{"compound": "ScGe2GaSe5", "space_group": "No. 156", "method": "rVV10", "calculated E_gap [eV]": 0.00}
{"compound": "GaAl7As8", "space_group": "C2/m", "system": "-0.75% uniaxial strain along [100]", "method": "DFT (PBEsol)", "atomic volume [A^3/atom]": 18.1}
{"compound": "wurtzite magnesia", "space_group": "No. 186", "expt.": "MgO (Fm-3m): bulk modulus = 160.3 GPa (ground-state structure, not zinc-blende)", "method": "MACE-MPA-0 (machine-learned potential)", "bulk modulus K [GPa]": 120}
{"compound": "GeBr4", "space_group": "P21/c", "system": "+1.5% biaxial strain in the (001) plane", "method": "rev-vdW-DF2", "energy relative to the unstrained structure [meV/atom]": 0.629, "average in-plane stress (σ_xx + σ_yy)/2 (tensile > 0) [GPa]": 0.191}
{"compound": "Ti3Fe5", "space_group": "Im-3m", "system": "-3% biaxial strain in the (001) plane", "method": "DFT (PBEsol)", "mean density of states in a window of roughly ±0.2 eV centred on E_F [states/eV per atom]": 0.676, "spin polarization P close to the Fermi level [%]": 38.46, "maximum local spin moment [μB]": 2.306, "average in-plane stress (σ_xx + σ_yy)/2 (tensile > 0) [GPa]": -11.61}
{"compound": "RuNbO4", "space_group": "Cmmm", "method": "revPBE", "D(E_F) [states/eV per atom]": 0.654, "spin polarization P close to the Fermi level [%]": -20.60, "maximum local spin moment [μB]": 0.244}
{"compound": "TaVN2", "space_group": "No. 156", "system": "at 3 GPa", "method": "DFT (PBE)", "atomic volume [A^3/atom]": 11.8}
{"compound": "beta-Si3N4", "space_group": "P63/m", "expt.": "Si3N4 (amorphous): band gap = 5.0 eV (approximate value)", "method": "HSE06@PBE", "calculated E_gap [eV]": 5.80}
{"compound": "Ag2In", "space_group": "No. 38", "method": "DFT (PBE)", "formation energy [eV per atom]": -0.01}
{"compound": "PbSn4S5", "space_group": "No. 139", "system": "+0.8% biaxial strain in the (001) plane", "method": "DFT (PBEsol)", "energy relative to the unstrained structure [meV/atom]": 1.455, "average in-plane stress (σ_xx + σ_yy)/2 (tensile > 0) [GPa]": 1.251}
{"compound": "WMoSeTe3", "space_group": "P3m1", "system": "-0.75% biaxial strain in the (0001) plane", "method": "HSE06@PBE", "calculated minimum direct energy gap [eV]": 1.352}
{"compound": "SnSi2CGe2", "space_group": "No. 156", "method": "LDA (VWN)", "mean density of states in a window of roughly ±0.2 eV centred on E_F [states/eV per atom]": 0.271}
{"compound": "InAlO3", "space_group": "No. 8", "system": "-2% biaxial strain in the (001) plane", "method": "DFT-LDA", "energy relative to the unstrained structure [meV/atom]": 5.515, "average in-plane stress (σ_xx + σ_yy)/2 (tensile > 0) [GPa]": -3.591}
{"compound": "YPt4B", "space_group": "No. 191", "method": "optB88-vdW", "mean density of states in a window of roughly ±0.4 eV centred on E_F [states/eV per atom]": 0.366}
{"compound": "Cu3TaSe2S2", "space_group": "Cmm2", "system": "+1% biaxial strain in the (001) plane", "method": "DFT (PBE)", "calculated minimum direct energy gap [eV]": 2.121}
{"compound": "Pb2CGe", "space_group": "No. 8", "method": "DFT (PBE)", "atomic volume [A^3/atom]": 25.7}
{"compound": "Cu2CdSnO4", "space_group": "No. 12", "system": "-1% biaxial strain in the (001) plane", "method": "MACE-MPA-0+D3(BJ) (machine-learned potential)", "atomic volume [A^3/atom]": 14.2}
{"compound": "ordered Hg0.2Cd0.8Te", "space_group": "No. 82", "method": "Stillinger-Weber (force field)", "C44 [GPa]": 22.24, "polycrystalline Poisson's ratio ν (Hill average)": 0.308, "polycrystalline longitudinal sound velocity [km s⁻¹]": 3.273, "shear sound speed (polycrystalline) [km s⁻¹]": 1.724, "Debye temperature derived from elastic moduli [K]": 177.2}
{"compound": "cubic tungstic oxide", "system": "-0.5% biaxial strain in the (001) plane", "expt.": "unstrained WO3 (P21/c): volume = 13.24 Å³/atom (diffraction)", "method": "DFT (PBE)", "atomic volume [A^3/atom]": 14.0}
{"compound": "sodium manganese(III) oxide (NaMnO2)", "space_group": "No. 2", "system": "-0.5% uniaxial strain along [001]", "expt.": "unstrained NaMnO2 (P-1): ordered moment = 2.92 μB (for Mn, neutron powder diffraction)", "method": "vdW-DF", "maximum local spin moment [μB]": 3.458}
{"compound": "ordered Mg0.25Zn0.75O", "space_group": "No. 121", "method": "PET-OMAD-S (machine-learned potential)", "atomic volume [A^3/atom]": 11.8}
{"compound": "NiAs-type nickel monotelluride", "space_group": "No. 194", "system": "-0.5% biaxial strain in the (0001) plane", "expt.": "unstrained NiTe (P63/mmc): volume = 18.15 Å³/atom (diffraction)", "method": "MACE-MPA-0 (machine-learned potential)", "atomic volume [A^3/atom]": 18.6}
{"compound": "BCT-zinc(II) oxide", "expt.": "ZnO (phase not stated): band gap = 3.37 eV (intrinsic ZnO)", "method": "BLYP", "calculated E_gap [eV]": 0.96}
{"compound": "ordered Cd0.5Zn0.5O", "space_group": "No. 123", "method": "rev-vdW-DF2", "mean density of states in a window of roughly ±0.2 eV centred on E_F [states/eV per atom]": 0.078}
{"compound": "Cu2SbBr", "space_group": "P3m1", "method": "DFT (PBEsol)", "atomic volume [A^3/atom]": 21.5}
{"compound": "beta-tin(IV) nitride", "method": "DFT (PBEsol)", "atomic volume [A^3/atom]": 16.5}
{"compound": "C14 Laves phase TiFe2", "space_group": "No. 194", "system": "+2.4% uniaxial strain along [0001]", "expt.": "TiFe2 (P63/mmc): ordered moment = 1.4 μB (for Fe, the largest, on the 6h site, at 4 K)", "method": "r2SCAN meta-GGA", "remark": "doubtful", "mean density of states in a window of roughly ±0.4 eV centred on E_F [states/eV per atom]": 0.649, "spin polarization P close to the Fermi level [%]": -13.36, "maximum local spin moment [μB]": 2.442}
{"compound": "LaYCo4P4", "space_group": "No. 12", "method": "SevenNet-0 (machine-learned potential)", "atomic volume [A^3/atom]": 14.7}
{"compound": "ordered Ge0.125Si0.875", "space_group": "No. 160", "system": "-2.25% biaxial strain in the (0001) plane", "method": "DFT (PBEsol)", "energy relative to the unstrained structure [meV/atom]": 14.40, "average in-plane stress (σ_xx + σ_yy)/2 (tensile > 0) [GPa]": -5.150}
{"compound": "Y2MoN2O2", "space_group": "No. 187", "system": "at 2.5 GPa", "method": "SevenNet-0 (machine-learned potential)", "atomic volume [A^3/atom]": 14.8}
{"compound": "Sc3Y2Al3N8", "space_group": "No. 8", "system": "-1.6% biaxial strain in the (010) plane", "method": "DFT (PBE)", "hole effective mass m_h* harmonically averaged over directions [mₑ]": 1.050, "energy relative to the unstrained structure [meV/atom]": 6.072, "average in-plane stress (σ_xx + σ_yy)/2 (tensile > 0) [GPa]": -5.364}
{"compound": "GaP", "space_group": "P63/mmc", "expt.": "GaP (F-43m): shear modulus = 56.5 GPa, Young's modulus = 140 GPa", "method": "optB88-vdW", "Hill shear modulus [GPa]": 20.75, "VRH Young's modulus [GPa]": 53.39, "C11 [GPa]": 183.9, "C12 [GPa]": 78.09, "C13 [GPa]": 4.86}